HSE06 gives rutile molybdenum dioxide a largest spin moment on one atom of 1.889 μB. HSE06 predicts that MgFeTe2 (space group P-4m2, #115) (remark: not the ground state) has a largest spin moment on one atom of 3.562 μB. vdW-DF-cx gives manganese sulfide (space group R-3m, #166) a largest spin moment on one atom of 4.076 μB. In experiments on MnS (α, Fm-3m), the ordered moment is 5 μB (for Mn, 4.2 K). PBE+U predicts that RbSrVO3 (space group Cmce, #64) has a largest spin moment on one atom of 1.810 μB. r²SCAN predicts that Sr4Mn2O7 (space group Cmce, #64) has a largest spin moment on one atom of 3.600 μB. PBEsol predicts that Mn2SiTeO7 (space group Cm) (-2.4% biaxial strain in the (001) plane) has a largest spin moment on one atom of 3.633 μB, an energy relative to the unstrained cell of 8.903 meV/atom and a mean in-plane stress, positive in tension of -4.936 GPa. HSE06 gives BaFeO3 (space group Pm-3m, #221) ((001)-layered antiferromagnetic order) a largest spin moment on one atom of 3.477 μB. HSE06 predicts that MgMn3F8 (space group Immm, #71) has a largest spin moment on one atom of 4.654 μB. PBEsol gives YbMn2Sb2 (space group P-3m1, #164) (-1% biaxial strain parallel to (0001)) (remark: 4f moments left out) a largest spin moment on one atom of 3.610 μB, an energy relative to the unstrained cell of 1.343 meV/atom and a mean in-plane stress, positive in tension of -0.787 GPa. Measurements on unstrained YbMn2Sb2 (trigonal CaAl2Si2-type, P-3m1) find an ordered moment of 3.6 μB (for Mn, neutron diffraction). HSE06 gives Mn2AsBr (space group P3m1, #156) (P = 3 GPa) a largest spin moment on one atom of 4.003 μB. mBJ predicts that NaCrSe2 (space group R-3m) (+1% biaxial strain in the (0001) plane) has a largest spin moment on one atom of 2.862 μB. In experiments on unstrained NaCrSe2 (R-3m), the ordered moment is 2.3 μB (for Cr, neutron diffraction). PBEsol gives Li12Mn4SO11 (space group Amm2, #38) (+1% biaxial strain parallel to (010)) (remark: not the ground state) a largest spin moment on one atom of 2.902 μB, an energy relative to the unstrained cell of 0.978 meV/atom and a mean in-plane stress, positive in tension of 1.502 GPa.